Benchmark for Heusler HfCu2Al (Fm-3m)

Lattice constant a
- calculated, r²SCAN: 6.16 Å
- calculated, GGA-PBEsol: 6.134 Å
- expt.: 6.172 Å